Calculated properties

We ran r²SCAN+rVV10 on C9H17B9FeO2 [P-1] and found that its average Bader volume of Fe is 9.2 Å^3, its average Bader volume of H is 8.6 Å^3, its average Bader volume of B is 5.8 Å^3, its average Bader volume of C is 10.7 Å^3 and its average Bader volume of O is 19.5 Å^3.

We ran r2SCAN on CoNi2PdN [P4/mmm] and found that its ε′(633 nm) is -2.9 and its imaginary part of the relative permittivity at 633 nm is 16.

When C4H11NO4 [Pca21] is calculated with r²SCAN+rVV10, the E_hull is 275 meV atom⁻¹, the cohesive energy is 4.08 eV per atom and the crystal density is 1.46 g/cm³.

When KNaPtP2 [Cmcm] is calculated with r2SCAN, the m*h,∥c is 0.14 m0, the mh* (∥ b) is 2.4 m0 and the a-axis hole mass mh,a is 14 m0.

We ran r²SCAN+rVV10 on SbTeCl [P63mc] and found that its volume per atom is 31.2 A^3/atom.

When CaIrCu [Imma] is calculated with r2SCAN, the worst-axis ρ0λ is 21.9 ×10⁻¹⁶ Ω m² and the transport spin polarization is 5 %.

We ran r2SCAN on uranium diarsenide [Pnma] and found that its ΔEf is -0.85 eV per atom. Experimentally, UAs2 (P4/nmm) has a formation enthalpy of -251 kJ/mol (298 K).

When Nb3InSn [P21/m] is calculated with r2SCAN, the reflectance (λ = 450 nm) is 50 %, the reflectance (λ = 550 nm) is 53 %, the reflectance (λ = 633 nm) is 52 % and the reflectance (λ = 650 nm) is 52 %.

We ran r2SCAN on Y2Ru3Al [P63/mmc] and found that its average Y Bader charge is 1.55 e, its average Ru Bader charge is -1.41 e and its average Al Bader charge is 1.15 e.

When CdCl2-type CdBr2 [R-3m] is calculated with HSE06, the calculated minimum direct energy gap is 4.20 eV, the calculated band gap with SOC is 3.89 eV and the calculated direct band gap with SOC is 4.03 eV. Experiment gives it an optical gap of 4.96 eV (lowest exciton absorption band) and a band gap of 4.5 eV.

When sodium orthotellurate [R-3] is calculated with r2SCAN, the electron effective mass in the ab plane is 0.45 m0 and the electron effective mass along c is 0.38 m0.

When Li4Mn3NbS8 [R-3m] is calculated with r2SCAN, the calculated E_gap is 0.00 eV.